First-principles data

With optB88-vdW, we obtain for Nb₂ZrHf₃N₆ (P3m1, trigonal) a density of states within about 0.4 eV of the Fermi level of 0.375 states/eV per atom.

Calculations on K4PI (R-3m) with r2SCAN yield a volume of 44.3 Å³/atom.

Calculations on AlCu (P-6m2) (+2.4% biaxial strain in the (0001) plane) with EAM (force field) (remark: doubtful: it relaxed to a cell whose proportions differ from the given one's by over 8%) yield an energy relative to the unstrained cell of 7.659 meV/atom and a mean in-plane stress, positive in tension of 3.527 GPa.

With PET-MAD-S 1.6 (machine-learned potential), we obtain for rock salt silver monobromide a volume of 24.3 Å³/atom. When it is measured, the volume is 24.04 Å³/atom (diffraction).

With PET-OMat-S (machine-learned potential), we obtain for Sn₃Pd₁₂Sb (Pmm2, orthorhombic) a volume of 16.5 Å³/atom.

With r2SCAN, we obtain for AlInO₃ (R3c, rhombohedral) a hole mass (harmonic mean over directions) of 2.763 m_e.

With LDA, we obtain for gallium monoarsenide (GaAs) a formation energy of -0.33 eV/atom. Measurements on it find a formation enthalpy of -71 kJ/mol, or -0.368 eV/atom (298 K).

With PET-MAD-S 1.6+D3(BJ) (machine-learned potential), we obtain for Al₂SeS (P-6m2, hexagonal) an elastic constant C44 of 3.70 GPa.